KCd2InTe3Se [Cm] by DFT (PBEsol) → bulk modulus 20 GPa
HgNa2Rb2As2 [R-3m, #166] by PBEsol+SOC → bulk modulus 16 GPa
In2GaAlP4 [P-4m2] by PET-OMAD-S (machine-learned potential) → bulk modulus 72 GPa
PtCa4 [P2/m, #10] by DFT (r2SCAN) → bulk modulus 20 GPa
VWSi2C4 [P3m1] by MACE-MPA-0 (machine-learned potential) → bulk modulus 189 GPa
Cd3MgSe2Te2 [Cmm2, #35] by PET-OMAD-S (machine-learned potential) → bulk modulus 43 GPa
V2YLaO8 [I-4m2, #119] by PET-OMAD-S (machine-learned potential) → bulk modulus 114 GPa
Hg3Cd3Se5Te [P3m1, #156] by DFT (PBEsol) → bulk modulus 50 GPa
HfLi3NaS4 [P-43m, #215] by MACE-MPA-0 (machine-learned potential) → bulk modulus 25 GPa
Ta6Nb [R-3] by MACE-MPA-0 (machine-learned potential) → bulk modulus 196 GPa
lanthanum zirconate [C2/m, #12] by PET-OMAD-S (machine-learned potential) → bulk modulus 98 GPa; vs lab value: La2Zr2O7 (Fd-3m): bulk modulus 168 GPa (powder, synchrotron XRD in a diamond anvil cell)
MoTl2O2S2 [C2/c, #15] by HSE12s → bulk modulus 10 GPa
CuPdSr2N [P4/mmm, #123] by PET-MAD-S 1.6 (machine-learned potential) → bulk modulus 68 GPa
Mg3Al2Se6 [R3] by DFT (PBEsol) → bulk modulus 33 GPa
AuCa2O2Cl [R-3m, #166] by DFT (PBEsol) → bulk modulus 65 GPa
NiRhRu2 [P2/m, #10] by SevenNet-l3i5 (machine-learned potential) → bulk modulus 252 GPa
ScTiNi4Al2 [P4/mmm] by hybrid DFT (HSE06) → bulk modulus 156 GPa
Al3PAs2 [P3m1, #156] by GFN1-xTB (tight binding) → bulk modulus 68 GPa
Ba5AsP7 [Cm, #8] by PET-OMat-S (machine-learned potential) → bulk modulus 33 GPa
GaCuRhTi [F-43m, #216] by MACE-MPA-0 (machine-learned potential) → bulk modulus 158 GPa
ScInCdAl [Pmmm] by PET-MAD-S 1.6 (machine-learned potential) → bulk modulus 70 GPa
InAu2Pd [I-4m2, #119] by PET-OMAD-S (machine-learned potential) → bulk modulus 147 GPa
InAlB2P4 [Pmm2] by PET-OMat-S (machine-learned potential) → bulk modulus 100 GPa
Sn4In2Pd5Ni [Immm, #71] by PET-OMat-S (machine-learned potential) → bulk modulus 101 GPa
Cs2ZnSi [Cmcm] by SevenNet-l3i5 (machine-learned potential) → bulk modulus 13 GPa
Ba2Ag2Bi2SeS5 [Pm] by DFT (PBEsol) → bulk modulus 45 GPa
half-Heusler PtScSb [F-43m, #216] by DFT (r2SCAN) → bulk modulus 124 GPa
Sn2BaTe3 [P-3m1, #164] by DFT (PBEsol) → bulk modulus 41 GPa
Ni2SnO4 [Fd-3m] by rigid-ion Morse (force field) (remark: not the ground state) → bulk modulus 162 GPa
Sn2Zn2La3 [Immm, #71] by MACE-MPA-0 (machine-learned potential) → bulk modulus 51 GPa
ordered Al0.5In0.5S [R-3m, #166] by optB88-vdW → bulk modulus 59 GPa
Ag4Pt3Pd [C222, #21] by EAM (force field) → bulk modulus 189 GPa